Computed values

1. NaBiHf<sub>2</sub>O<sub>6</sub> (space group C2/m, no. 12), on the lattice of NaBiTi2O6: DFT (r2SCAN) hole effective mass m<sub>h</sub>* harmonically averaged over directions 2.130 mₑ
2. CuPt<sub>2</sub>AgAl<sub>4</sub> (space group Cmmm, no. 65): DFT (r2SCAN) ΔH<sub>f</sub> -0.57 eV atom⁻¹
3. YSc<sub>2</sub>Sb<sub>3</sub> (space group I4/mmm, no. 139): DFT (PBEsol) bulk elastic modulus 69 GPa
4. PtGe (space group P63/mmc): AM05 average volume per atom 16.8 Å³/atom; vs experiment: PtGe (Pnma): volume = 16.14 Å³/atom (diffraction)
5. TiNb<sub>2</sub>AlC<sub>2</sub> (space group P6<sub>3</sub>/mmc, no. 194), on the lattice of TiMo2AlC2: DFT (PBEsol) elastic constant C<sub>33</sub> 448.6 GPa, elastic constant C<sub>44</sub> 193.9 GPa, polycrystalline Poisson's ratio ν (Hill average) 0.246, longitudinal sound velocity v<sub>l</sub> (polycrystalline) 8.727 km/s, transverse elastic wave velocity in the polycrystal 5.065 km/s, θ<sub>D</sub> from the mean sound velocity 733.5 K
6. MnCo3Ga2 (space group P-3m1), at 6 GPa: TPSS electronic DOS in a window of about ±0.4 eV centered on the Fermi energy 0.579 states/eV per atom, spin polarization ratio near the Fermi energy 41.53 %, largest local magnetic moment (spin contribution) 2.875 Bohr magnetons
7. Ga<sub>5</sub>Al<sub>3</sub>Te<sub>3</sub>Se<sub>5</sub> (space group P3m1, no. 156), +3.6% shear strain between [11-20] and [1-100]: rev-vdW-DF2 (remark: doubtful: the gap is so narrow that the bands may be inverted) electron effective mass 0.12 mₑ
8. Ca2TeSe2 (space group I4/mmm): hybrid DFT (HSE06) calculated band gap E<sub>g</sub> 0.93 eV
9. Sc<sub>4</sub>SbS<sub>3</sub> (space group I4/mmm, no. 139): DFT (r2SCAN) ΔH<sub>f</sub> -1.77 eV atom⁻¹
10. ScTa2Ga4 (space group I4/mmm): MACE-MPA-0 (machine-learned potential) lowest zone-centre optic mode frequency (negative when imaginary) 48.93 cm^-1
11. chalcopyrite AgAlS<sub>2</sub>: B1WC calculated direct band gap 3.033 eV; vs experiment: band gap = 3.13 eV (single crystal, room-temperature gap)
12. Zr4P (space group Pm-3m): hybrid DFT (HSE06) ΔH<sub>f</sub> -0.41 eV atom⁻¹